Experimentally, AcOCl (P4/nmm) has a volume of 21.31 Å³/atom (diffraction). actinium oxychloride (AcOCl) (space group P4/nmm, no. 129) was studied in PBEsol, where its cell volume per atom equals 20.8 Å3/atom.